Computed values

crystal; symmetry; case; theory; result; measured
CrBe4Al; P-3m1; interstitial H; r²SCAN; "binding energy of one added H atom -0.94 eV; volume that one added H atom takes up 2.3 Å³; change of the cell's net moment with one H atom added 0.64 μB"; -
MnSn₂Te₄; R3̄m; -; r²SCAN+rVV10; volume 29.9 Å³ per atom; -
(112̄0) Sr₃Ag₂ surface; R3̄; -; r²SCAN; work function 2.54 eV; -
MnGa₇Mo₈O₃₂; Fmm2; -; r²SCAN+U; "largest atomic moment 3.43 μB; magnetisation 0.00 T; lead of parallel spins over the best other order -5 meV per magnetic atom"; -
V₃AsN; Cmcm; -; r²SCANh; formation energy -0.95 eV per atom; -
α-germanium monosulfide; -; non-spin-polarized; r²SCAN+rVV10; volume 21.1 Å³ per atom; GeS (Pnma): volume = 20.48 Å³/atom (diffraction)
AgSi₃₁; Cm; -; r²SCAN; "density 2.51 g/cm³; energy above competing phases 94 meV/atom; cohesive energy 4.52 eV/atom; states at Fermi level 0.15 per eV per atom"; -
Cu₂HgGeSe₃S; Cm; -; r²SCAN+rVV10; "density 6.31 g/cm³; energy above competing phases 11 meV/atom; cohesive energy 3.34 eV/atom"; -
(001) ScHfSb surface; P4/nmm; -; r²SCAN; adsorption energy of H by r2SCAN 0.03 eV; -
Ra3WN4; Pbca; -; r²SCAN; "elongation of the equilibrium shape 1.1; flatness of the equilibrium shape 1.149; mean surface energy of the equilibrium shape 0.57 J/m²; formation energy of a 5 nm particle -0.865 eV per atom"; -
Zn₃SeS₂; Cc; -; r²SCAN; electron effective mass 0.18 electron masses; -
(100) MgZr₂Ga₂ surface; P4/mbm; -; r²SCAN; surface energy 1.66 J/m²; -
anti-K2NiF4-type Sr₄Sb₂O; -; -; HSE; calculated least direct gap 1.71 eV; -
(130) Cu₂CdGeTe₃S surface; Cm; against: water; HSE06, as a correction to r²SCAN+rVV10; "ionisation energy by HSE06 5.06 eV; electron affinity by HSE06 4.15 eV"; -
(110) NbMo surface; Pm3̄m; -; r²SCAN; work function 4.49 eV; -
GdThTe₆; Amm2; -; r²SCAN; volume 32.0 Å³ per atom; -